First-principles data

GGA-PBE run on wurtzite gallium mononitride, uniaxially strained by -3% along [0001] finished: computed smallest direct gap = 1.795 eV [measured: unstrained GaN (wurtzite, P63mc): band gap 3.4 eV (optical)]
HSE06@PBE run on BeZnS2 (space group P3m1), -3% biaxial strain in the (0001) plane finished: computed smallest direct gap = 4.255 eV
GGA-PBE run on TiSi2C3 (space group I-4m2, #119) finished: computed smallest direct gap = 0.856 eV
HSE06@PBE run on rock-salt NaCl (space group Fm-3m), at 2 GPa finished: computed smallest direct gap = 6.775 eV [measured: NaCl (Fm-3m) at ambient pressure: band gap 8.97 eV]
HSE06 hybrid DFT run on BN (space group Fm-3m) finished: computed smallest direct gap = 7.291 eV [measured: BN (hexagonal (layered), P63/mmc): smallest direct gap 6.42 eV (film, 300 K, photocurrent excitation spectroscopy)]
B3LYP run on antifluorite sodium monosulfide (space group Fm-3m, #225), 8 GPa finished: computed smallest direct gap = 4.734 eV
PBE0 run on B2NP (space group P3m1), +1.5% biaxial strain in the (0001) plane, other dimensions held finished: computed smallest direct gap = 2.618 eV
WC run on vacancy-ordered double perovskite Rb2PtCl6 (space group Fm-3m) finished: computed smallest direct gap = 1.666 eV
r²SCAN+D3(BJ) run on cubic Ag2O (space group Pn-3m), at 6 GPa finished: computed smallest direct gap = 0.343 eV [measured: Ag2O (Pn-3m) at ambient pressure: band gap 1.35 eV (approximate)]
PBE+D3 run on antifluorite dipotassium telluride finished: computed smallest direct gap = 2.269 eV
GGA-PBEsol run on RbInSe2 (rubidium indium selenide) (space group R-3m, #166) finished: computed smallest direct gap = 1.252 eV
GGA-PBE run on NaCl-type strontium monoselenide, [001] axis strained by +1.5%, remaining dimensions unchanged finished: computed smallest direct gap = 2.909 eV [measured: unstrained SrSe (NaCl structure, Fm-3m): smallest direct gap 4.47 eV (2 K, at X)]